Compound & Symmetry & System & Functional & Remark & Result & experiment \\
\hline
Mg2CdZn2Se5 & I-4m2 & on the lattice of Mg2CdZn2S5 & r2SCAN meta-GGA & - & computed energy band gap 2.7 eV & - \\
Co2Ni2GeSi & P4mm & on the lattice of Pt2Ni2GeSi & PBEsol+SOC & - & mean density of states in a window of roughly ±0.2 eV centred on EF 1.350 states/eV per atom; maximum spin magnetic moment on a single atom 0.863 μ_B; maximum magnitude of the site-projected orbital moment 0.102 μ_B & - \\
Hf₄AuZnC₂ & No. 187 & - & TPSS & - & computed energy band gap 0.0 eV & - \\
TaNbAu₈ & No. 83 & - & HSEsol & - & computed energy band gap 0.0 eV & - \\
SnSi3O8 & C2 & - & DFT (PBEsol) & - & Voigt–Reuss–Hill shear modulus 22.54 GPa; Hill Young's modulus EH 38.68 GPa; polycrystalline longitudinal sound velocity 3.700 km/s; transverse wave speed cT in a polycrystalline solid 2.774 km/s; Debye temperature from elastic wave velocities 354.7 K & - \\
Co2NiSn & P4/mmm & - & optB86b-vdW & - & volume 13 Å³ per atom & - \\
RuCo4NiGa2 & R-3m & - & DFT (PBEsol) & - & computed energy band gap 0.0 eV & - \\
Cu4AlInS6 & Cm & +2% uniaxial strain along [001] & HISS & - & volume 19 Å³ per atom & - \\
Rb₂PbCd₂Se₄ & No. 12 & at 2 GPa & MACE-MPA-0 (machine-learned potential) & - & volume 30 Å³ per atom & - \\
InBiSe2 & C2/c & - & WC & - & mean density of states in a window of roughly ±0.2 eV centred on EF 0.196 states/eV per atom & - \\
GeBi₄Se₇ & No. 164 & - & DFT-LDA & - & hole effective mass (harmonic mean over directions) 0.194 m_0 & - \\
Mg₂YSbO₆ & No. 146 & +1.2% shear strain between [0001] and [1-100] & DFT (PBEsol) & - & energy relative to the unstrained structure 0.444 meV atom⁻¹; shear stress component 1.000 GPa & - \\
P4SiSe8 & F-43m & - & MS-B86bl & - & volume 24 Å³ per atom & - \\
TaMo₂S₄ & No. 12 & - & PBEsol+DMFT & - & long-time d-shell moment in the paramagnet (maximum over sites) 0.106 μ_B; largest equal-time local magnetic moment of any d shell 1.715 μ_B; quasiparticle mass enhancement factor m*/mb 1.081 & - \\
Fe₂ZrGa₂ & No. 139 & - & AM05 & doubtful: it includes the strain energy of another functional's geometry & heat of formation -0.3 eV atom⁻¹ & - \\
CsPCl6 & F-43m & - & WC & doubtful & hole effective mass (harmonic mean over directions) 3.626 m_0 & - \\
InAlSe₂ & No. 122 & at 0.5 GPa & WC & - & effective mass of electrons 0.33 m_0 & - \\
C15 NpIr₂ & - & - & HSE12s & - & mean density of states in a window of roughly ±0.2 eV centred on EF 0.567 states/eV per atom; spin polarization near the Fermi level 48.05 %; maximum spin magnetic moment on a single atom 3.790 μ_B & ordered moment = 0.6 μB (cubic Laves phase (MgCu2 type), for Np, neutron diffraction or Mössbauer) \\
C4Cl3CoO4Si & R3 & - & rVV10 & - & bulk modulus K 11 GPa & - \\
Sc₃Hf₂TaRu₆ & No. 65 & - & r²SCAN+rVV10 & - & mean density of states in a window of roughly ±0.4 eV centred on EF 0.329 states/eV per atom & - \\
CaCoNiGe2 & I-4m2 & -1% biaxial strain in the (001) plane & DFT (PBEsol) & - & lattice strain Δd/d0 of the (001) planes 1.030 % & - \\
Cr2TiNbN4 & Cm & - & vdW-DF-cx & doubtful: the cell's symmetry or starting geometry may have kept it from a lower structure & maximum spin magnetic moment on a single atom 2.141 μ_B & - \\
UFe₂Si₂ & No. 139 & +2.25% biaxial strain in the (001) plane & SevenNet-l3i5 (machine-learned potential) & without LO-TO splitting & highest phonon wavenumber at q = 0 (without LO–TO splitting) 430 cm^-1 & - \\
Fe₂V₂O₇ & No. 15 & - & HSE06 hybrid DFT & - & maximum spin magnetic moment on a single atom 3.483 μ_B & - \\
C15 ZrCr2 & Fd-3m & -1.5% biaxial strain in the (111) plane & PET-OMAD-S (machine-learned potential) & - & volume 14 Å³ per atom & unstrained ZrCr2 (Fd-3m): volume = 15.65 Å³/atom (diffraction) \\
Ba₃Ag₂Bi₄ & No. 12 & - & HISS & - & mean density of states in a window of roughly ±0.2 eV centred on EF 0.136 states/eV per atom & - \\
CBr₃F₃Si & No. 12 & - & rVV10 & - & heat of formation -1.3 eV atom⁻¹ & - \\
HfMo3C2N2 & R-3m & - & HSE06 hybrid DFT & - & heat of formation -0.2 eV atom⁻¹ & - \\
C6H23N3NiO7Se & P-1 & - & vdW-DF-cx & - & magnetic moment 0.0 μ_B/atom & - \\
Fe₄CoSb₄ & No. 87 & - & r2SCAN meta-GGA & - & a-axis length 9.294 Å; c-axis lattice parameter 3.919 Å; density 7.548 g/cm^3; average nearest-neighbour interatomic distance 2.549 Å & - \\
MgBe₃Se₄ & No. 215 & -3% biaxial strain in the (001) plane & HSE06 hybrid DFT & - & density 4.104 g/cm^3; average nearest-neighbour interatomic distance 2.270 Å; distance from beryllium to the closest atom in its first coordination shell 2.241 Å; largest Be–ligand distance in the first coordination shell 2.260 Å; lattice strain Δd/d0 of the (001) planes 2.795 % & - \\
K₃Na₆SbAs₂O₁₂ & No. 23 & - & r2SCAN meta-GGA & doubtful & hole effective mass (harmonic mean over directions) 6.989 m_0 & - \\